Calculated properties

Task: estimate the PET-OMat-S (machine-learned potential) result for cubic IrMnRuTi (No. 216).
Answer: volume per atom 14 A^3/atom

Task: estimate the PBEsol result for tetragonal BaO<sub>9</sub>Sr<sub>2</sub>Ti<sub>3</sub> (No. 123) ((100) biaxial strain, ε = +1%).
Answer: volume per atom 12 A^3/atom

Q: What does PBEsol+U give for infinite-layer LaNiO<sub>2</sub> (at 15 GPa)?
A: The volume per atom is 12 A^3/atom.

Q: What does MACE-MPA-0 (machine-learned potential) give for orthorhombic NTa<sub>3</sub>Zn (No. 63)?
A: The volume per atom is 14 A^3/atom.

Task: estimate the HSE06 result for monoclinic Si<sub>4</sub>TaTi (No. 13).
Answer: volume per atom 14 A^3/atom

Task: estimate the LDA result for C3I3N3 (R-3c) (at 4.5 GPa).
Answer: volume per atom 17 A^3/atom

Task: estimate the PBEsol result for orthorhombic Ge<sub>4</sub>Ti<sub>2</sub>Y (No. 71).
Answer: volume per atom 18 A^3/atom

Q: What does HSE06 give for cubic MgMo<sub>5</sub>S<sub>8</sub> (No. 216)?
A: The volume per atom is 18 A^3/atom.

Q: What does PBEsol give for tetragonal NiTa<sub>5</sub>W<sub>4</sub> (No. 123)?
A: The volume per atom is 16 A^3/atom.

Task: estimate the PET-MAD-S 1.6 (machine-learned potential) result for orthorhombic HfS<sub>2</sub>SnTe<sub>2</sub> (No. 74).
Answer: volume per atom 28 A^3/atom

Task: estimate the PBEsol result for orthorhombic Cd<sub>3</sub>Ti<sub>2</sub> (No. 43).
Answer: volume per atom 19 A^3/atom

Task: estimate the PET-MAD-S 1.6 (machine-learned potential) result for rhombohedral Co<sub>3</sub>Ge<sub>3</sub>NiSi (No. 146) ((10-10) biaxial strain, ε = -1.6%).
Answer: volume per atom 11 A^3/atom

Task: estimate the LDA result for NpCuAsO (P4/nmm).
Answer: volume per atom 14 A^3/atom

Q: What does MACE-MPA-0 (machine-learned potential) give for orthorhombic RhV (No. 65) (-2.25% uniaxial deformation along [010])?
A: The volume per atom is 14 A^3/atom.
Experiment gives unstrained RhV (P4/mmm) a volume of 13.58 Å³/atom (diffraction).

Task: estimate the rVV10 result for cubic CoFe<sub>7</sub> (No. 225) (remark: doubtful).
Answer: volume per atom 11 A^3/atom

Task: estimate the TM result for purple plague (Al<sub>2</sub>Au) (+1% uniaxial deformation along [110]).
Answer: volume per atom 18 A^3/atom
As measured, unstrained Al2Au (Fm-3m) has a volume of 18.00 Å³/atom (diffraction).

Q: What does r²SCAN+D3(BJ) give for monoclinic C<sub>2</sub>I<sub>4</sub>O<sub>2</sub>Pt<sub>2</sub> (No. 15) (at 6 GPa)?
A: The volume per atom is 22 A^3/atom.

Q: What does PET-OMat-S+D3(BJ) (machine-learned potential) give for Ag2HfTeO6 (Fm-3m)?
A: The volume per atom is 13 A^3/atom.

Task: estimate the PBEsol result for cubic BN ((111) biaxial strain, ε = +1%).
Answer: volume per atom 6 A^3/atom
In the lab, unstrained BN (F-43m) shows a volume of 5.91 Å³/atom (diffraction).

Q: What does CHGNet 0.3.0 (machine-learned potential) give for Cu4AlInS6 (Cm) (+2% uniaxial strain along [001])?
A: The volume per atom is 19 A^3/atom.

Q: What does r²SCAN give for Ba2AuAg3Pb4 (P-4m2)?
A: The volume per atom is 29 A^3/atom.

Q: What does HSEsol+SOC give for tetragonal Al<sub>2</sub>InZr (No. 123)?
A: The volume per atom is 18 A^3/atom.

Q: What does r²SCAN give for cubic GaRh (No. 198) ((001) biaxial strain, ε = +2%)?
A: The volume per atom is 14 A^3/atom.
Experimentally, unstrained GaRh (Pm-3m) has a volume of 13.55 Å³/atom (diffraction).

Q: What does r²SCAN give for CoPt (Pnma)?
A: The volume per atom is 13 A^3/atom.
As measured, CoPt (P4/mmm) has a volume of 13.34 Å³/atom (diffraction).